C8H14O4 (P1): calculated and measured properties

Volume. Calculations give 8.089 Å³/atom with rVV10, 7.94 Å³/atom with r2SCAN+rVV10 and 7.82 Å³/atom with PET-OMAD-S+D3(BJ) (machine-learned potential). Measurements give 8.53 Å³/atom (296 K, diffraction).